Calculated properties

1. Ti₅Si₂C₃ MAX phase(011̄2): r2SCAN meta-GGA work function 4.06 eV
2. Fe₉F₃₁ in No. 1, transition: Curie: HSE06 fit to orders, Monte Carlo Curie temperature by the fit to orders in HSE06 365 K
3. Th₂Fe₉Si(112̄0) in No. 156: r2SCAN meta-GGA work function 3.76 eV
4. SrMnWO₆ in No. 216: r2SCAN+U energy of formation -2.34 eV/atom
5. LiAgSn₂F₁₀·2H₂O in No. 1: HSE06 hybrid DFT calculated band gap 4.30 eV
6. Ba₂CuO₃ in No. 71: HSE06 hybrid DFT calculated least direct gap 3.10 eV, density 6.29 g/cm³, energy above competing phases -40 meV/atom
7. MgCdGe₂P₄ in No. 17: HSE06, with r2SCAN's spin-orbit correction calculated band gap in the cell 2.04 eV
8. ScCoPd₂ in No. 123, double counting: fixed, bands: pbesol, kelvin: 600: PBEsol+DMFT at 600 K with a fixed double counting magnetic ions' share of the states at the poorer edge of the gap by DMFT, taken as 0 if there is no gap or a wide band sets it 0.00 %
9. MnTiO4 in I41md: a test of r2SCAN+U's magnetic order (no splitting calculated) (remark: not an altermagnet) mean altermagnetic splitting in HSE06 0.000 eV
10. CsV₃Se₃ in No. 11: r2SCAN+D4 bulk modulus 27 GPa
11. Nb₄Mn₃Ge in No. 139: r2SCAN meta-GGA density 7.81 g/cm³, energy above competing phases 113 meV/atom, cohesive energy 5.01 eV/atom, states at Fermi level 0.37 per eV per atom
12. α-Si₃N₄: r2SCAN meta-GGA volume 10.4 Å³/atom; vs observed: volume = 10.49 Å³/atom (diffraction)
13. RbFeSiO₄ in No. 82: r2SCAN+U largest atomic moment 3.80 μB, magnetisation 0.00 T, lead of parallel spins over the best other order -13 meV per magnetic atom
14. GdNbSiN₄ in No. 33: r2SCAN+rVV10 energy of formation -1.40 eV/atom
15. SnPO3Cl3 in P-1: r2SCAN meta-GGA calculated band gap 3.82 eV
16. MnZn2Ga2P4 in P-421m: r2SCAN+rVV10 volume 18.7 Å³/atom
17. BiRuF₇ in No. 58: r2SCAN+rVV10 volume 13.8 Å³/atom
18. Ge₂WO₅ in No. 9: r2SCAN+rVV10 energy of formation -1.80 eV/atom
19. MgPdCu in No. 38: r2SCAN meta-GGA volume 14.3 Å³/atom
20. Sn2Sb2Te5 in P-3m1: r2SCAN+rVV10 energy of formation -0.19 eV/atom
21. KNi₅Cu₃ in No. 194: r2SCAN meta-GGA volume 15.0 Å³/atom
22. LiGdHfO₄ in No. 58: r2SCAN+rVV10 density 7.76 g/cm³, energy above competing phases 10 meV/atom, cohesive energy 6.92 eV/atom
23. La₃Au₅Si₂ in No. 6: r2SCAN meta-GGA volume 23.1 Å³/atom
24. Fe₃Ni₄ in No. 139: r2SCAN meta-GGA energy of formation -0.03 eV/atom